Simulation summary

MACE-MPA-0 (machine-learned potential) predicts that orthorhombic LaLuS₃ (space group Cmcm) (remark: without LO-TO splitting) has a highest optical phonon frequency at Γ of 342 1/cm. HISS gives CaAgCuSi2 (space group I-4m2) (at 1.5 GPa) (remark: without LO-TO splitting) a highest optical phonon frequency at Γ of 466 1/cm. r2SCAN meta-GGA predicts that hexagonal Al₃Y₂GaN₆ (space group P6̄m2) (remark: without LO-TO splitting) has a highest optical phonon frequency at Γ of 768 1/cm. DFT (PBEsol) gives Hf5Cu (space group P4/mmm) (remark: without LO-TO splitting) a highest optical phonon frequency at Γ of 152 1/cm. HSE06 hybrid DFT predicts that tetragonal Zr₂TiCu (space group P4/mmm) (remark: without LO-TO splitting) has a highest optical phonon frequency at Γ of 244 1/cm. PET-OMat-S (machine-learned potential) gives hexagonal AgCuV₂O₄ (space group P6̄m2) (remark: doubtful: it relaxed to a cell whose proportions differ from the given one's by over 8%; without LO-TO splitting) a highest optical phonon frequency at Γ of 668 1/cm. DFT (PBEsol) predicts that orthorhombic Nb₅Pd (space group Cmmm) (+2% biaxial strain in the (010) plane, other dimensions held) (remark: without LO-TO splitting) has a highest optical phonon frequency at Γ of 220 1/cm. Experimentally, unstrained SiO2 (P42/mnm) has a highest zone-centre phonon of 966.2 cm⁻¹ (Raman). r²SCAN+D4 predicts that SiO2 (space group P6322) (+2.25% shear strain between [11-20] and [1-100]) (remark: without LO-TO splitting) has a highest optical phonon frequency at Γ of 1257 1/cm. r2SCAN meta-GGA gives GeHfO4 (space group C2221) (remark: without LO-TO splitting) a highest optical phonon frequency at Γ of 1033 1/cm. SevenNet-l3i5 (machine-learned potential) gives CdIn2GeSbAs3 (space group Cm) (+1.5% uniaxial strain along [010]) (remark: without LO-TO splitting) a highest optical phonon frequency at Γ of 221 1/cm. DFT-LDA gives rhombohedral Pb₃SnS₄ (space group R3̄m) (+2.4% biaxial strain in the (0001) plane) (remark: without LO-TO splitting) a highest optical phonon frequency at Γ of 230 1/cm. SevenNet-0 (machine-learned potential) gives rhombohedral CuAlSi₂O₆ (space group R32) (remark: without LO-TO splitting) a highest optical phonon frequency at Γ of 821 1/cm.